- Co2TaGe (cobalt tantalum germanide) (I4/mmm, #139): DFT-r2SCAN cell volume per atom 13 Å³ per atom
- BaRu2Ga8 (Pbam): DFT-r2SCAN cell volume per atom 18 Å³ per atom
- Tl3In2AlSe6 (thallium indium aluminum selenide) (I4/mcm, #140): r²SCAN+rVV10 cell volume per atom 27 Å³ per atom
- intermetallic WNi6Sn (P21/m, #11): DFT-r2SCAN cell volume per atom 12 Å³ per atom
- BiOF (Pbcm, #57): r²SCAN+D4 cell volume per atom 15 Å³ per atom [observed: BiOF (P4/nmm): volume = 14.66 Å³/atom (diffraction)]
- Bi2Ru2O7 (Fd-3m): DFT-r2SCAN cell volume per atom 13 Å³ per atom
- intermetallic V4Ni12Cu3Zn (P21/m, #11): DFT-r2SCAN cell volume per atom 11 Å³ per atom
- Na2BiNbO6 (sodium bismuth niobium oxide) (R-3, #148): DFT-r2SCAN cell volume per atom 14 Å³ per atom
- MgSnI4 (P-3m1): DFT-r2SCAN cell volume per atom 40 Å³ per atom
- BaRuO4 (barium ruthenium oxide) (Pna21, #33): DFT-r2SCAN cell volume per atom 17 Å³ per atom
- 1T-VSe2: DFT-r2SCAN cell volume per atom 22 Å³ per atom
- MgHg2 (R3m): vdW-DF-cx cell volume per atom 22 Å³ per atom [observed: MgHg2 (I4/mmm): volume = 21.60 Å³/atom (diffraction)]
- TaAsS2 (P-3m1, #164): DFT-r2SCAN cell volume per atom 22 Å³ per atom
- Ca9Sc2O12 (Cmcm): DFT-HSE06 cell volume per atom 13 Å³ per atom
- calcium-ferrite-type CaGa2O4 (Pnma, #62): DFT-r2SCAN cell volume per atom 10 Å³ per atom [observed: CaGa2O4 (P21/c): volume = 13.29 Å³/atom (diffraction)]
- ZrO2 (zirconium oxide) (Pbca, #61): DFT-r2SCAN cell volume per atom 13 Å³ per atom [observed: ZrO2 (P21/c): volume = 11.74 Å³/atom (diffraction)]